compound  symmetry  case  measured  functional  result
cubic perovskite SrFeO3  Pm-3m  -  ordered moment 2.7 μB (cubic perovskite, for Fe, spiral order, near-stoichiometric oxygen)  DFT (LDA)  density of states within about 0.4 eV of the Fermi level 0.271 states/eV per atom; spin polarisation near the Fermi level -35.13 %; largest spin moment on one atom 2.629 μB
chromium monoselenide (CrSe)  P6₃/mmc  -  ordered moment 2.9 μB (powder, for Cr, in the basal plane, neutron diffraction)  DFT-PBEsol  density of states within about 0.4 eV of the Fermi level 0.701 states/eV per atom; spin polarisation near the Fermi level 30.90 %; highest zone-centre vibration of the computed cell 251.1 cm⁻¹; largest spin moment on one atom 3.114 μB
intermetallic Hf₂ZrIr₆Pt₃  C2/m  +1.5% biaxial strain in (001), no Poisson relaxation  -  DFT-PBEsol  density of states within about 0.4 eV of the Fermi level 0.549 states/eV per atom; energy relative to the unstrained cell 14.67 meV/atom; mean in-plane stress, positive in tension 9.782 GPa
intermetallic Ba₂SrPd₆Sn₃  C2/m  -  -  MS1  density of states within about 0.4 eV of the Fermi level 0.515 states/eV per atom
intermetallic Mo₃Pt  P2/m  -  -  optB88-vdW  density of states within about 0.4 eV of the Fermi level 0.860 states/eV per atom
MgIn₅O₈ (magnesium indium oxide)  F4̄3m  -  -  BLYP  density of states within about 0.4 eV of the Fermi level 0.081 states/eV per atom
Co₃IrGe₄ (cobalt iridium germanide)  Pm  -  -  DFT (LDA)  density of states within about 0.4 eV of the Fermi level 0.721 states/eV per atom
intermetallic TiW₄  P1̄  -  -  DFT (LDA)  density of states within about 0.4 eV of the Fermi level 0.636 states/eV per atom